Computed values

r2SCAN meta-GGA gives La2PaPO4 (R-3m) a density of 7.23 g/cm³, an energy above competing phases of 45 meV/atom and a cohesive energy of 7.01 eV/atom.
the study of a defect (r²SCAN, against HSE06's band edges, with one trapped carrier's self-interaction removed) predicts that the point defect Hᵢ in SbO(PO₄) (C2/c, no. 15) has a defect's formation energy in mid-gap, under the growth that favours it of -0.35 eV.
HSE06 hybrid DFT predicts that Ba₂InO₃Cl (P4/nmm, no. 129) has a computed least direct gap of 4.19 eV.
r2SCAN meta-GGA predicts that DyNi₂BeSi (I4mm, no. 107) has a volume of 13.9 Å³ per atom.
r2SCAN meta-GGA gives CaAl₂O(BO₃)₂ (R-3c, no. 167) a formation energy of -3.07 eV per atom.
VASP (PBEsol) predicts that a crystal of silicon grown at 900 °C with gallium impurities at a density of 10^18 cm⁻³ has a log10 of the holes per cm³ of 17.91.
r²SCAN+D3 gives LaLuBr₂F₄ (R3m, no. 160) a volume of 18.5 Å³ per atom.
r²SCAN+D4 predicts that SiTe (R3m) has a formation energy of 0.24 eV per atom.
a calculation of effective masses (r²SCAN on HSE06+D3's structure, without spin-orbit coupling) predicts that CaPb(BO₃)₂ (R-3, no. 148) has a hole mass in the lightest direction of 2.01 mₑ, a hole mass in the heaviest direction of 6.62 mₑ, a holes' distance to the next band at their edge of 0.49 eV, an electrons' least distance to the next band, among the states near their edge of 4.45 eV and a holes' least distance to the next band, among the states near their edge of 0.10 eV.
Our DFT code (r²SCAN) predicts that magnesium-doped CuGaO₂ with a dopant concentration of 10^20 cm⁻³, annealed at 775 °C after growth at 1100 °C, an anion share of 1, a copper share of 0.5 and a hydrogen partial pressure of 10^−2 bar (remark: hydrogen from H2 or its compound with the anion, whichever gives it the lower chemical potential) has a log10 of the compensating charge per cm³ of 16.18.
DFT (PBE) predicts that the Cs₂Cu₅Au₁₃(001) surface (C2/m, no. 12) has a surface energy of 0.26 J/m².
the study of doping limits (r²SCAN+rVV10, against HSE06's band edges) gives Sr3GaAlAs4 (C2) a p-type doping limit above the valence-band top of -0.39 eV and a n-type doping limit below the conduction-band bottom of 0.23 eV.
r²SCAN+rVV10 gives BaLa₃Te₄ (Pm-3m, no. 221) a volume of 35.5 Å³ per atom.
r2SCAN meta-GGA predicts that La₂ZnO₄ (Cmce, no. 64) has a density of 6.88 g/cm³, an energy above competing phases of 57 meV/atom and a cohesive energy of 6.00 eV/atom.
r2SCAN meta-GGA predicts that CoAu₂O₂ (P-3m1, no. 164) has a density of 13.09 g/cm³, a cohesive energy of 4.16 eV/atom and a states at Fermi level of 0.52 per eV per atom.
r2SCAN meta-GGA predicts that SrPtP (P2₁/c, no. 14) has a density of 7.47 g/cm³, an energy above competing phases of 68 meV/atom, a cohesive energy of 4.81 eV/atom and a states at Fermi level of 0.06 per eV per atom.
Our DFT code (PBE) gives Rh/Ir(111) (ε = −0.3%, T = 110 °C, p = 100 Pa) a lowest exchange energy with the second layer of -0.02 eV, a barrier of O + H of 1.04 eV, a barrier of OH + H of 0.80 eV and a log10 of the cleaning time in seconds of -0.12.
DFT (PBEsol) predicts that BaPd2Si (Pmmn) has a net magnetic moment of 0.00 μB per atom.
Measurements on Ag2HgI4 (I-4) find a density of 6.02 g/cm³. r²SCAN+rVV10 gives tetragonal silver mercury iodide a density of 6.03 g/cm³, an energy above competing phases of 5 meV/atom and a cohesive energy of 2.13 eV/atom.
r²SCAN+rVV10 gives BiHg₂O(BO₃) (Cm, no. 8) a volume of 15.9 Å³ per atom.
DFT (PBE) predicts that PaTc (Pm-3m, no. 221) has a net magnetic moment of 0.00 μB per atom.
r2SCAN meta-GGA gives HoPtAs (P6₃/mmc, no. 194) a volume of 19.8 Å³ per atom.
In experiments on BaBr2 (Pnma), the volume is 33.90 Å³/atom (diffraction). r2SCAN meta-GGA gives BaBr2 (Pbca) a volume of 39.0 Å³ per atom.
r²SCAN+rVV10 predicts that TlGa(BO₃)₂ (R-3, no. 148) has a formation energy of -2.09 eV per atom.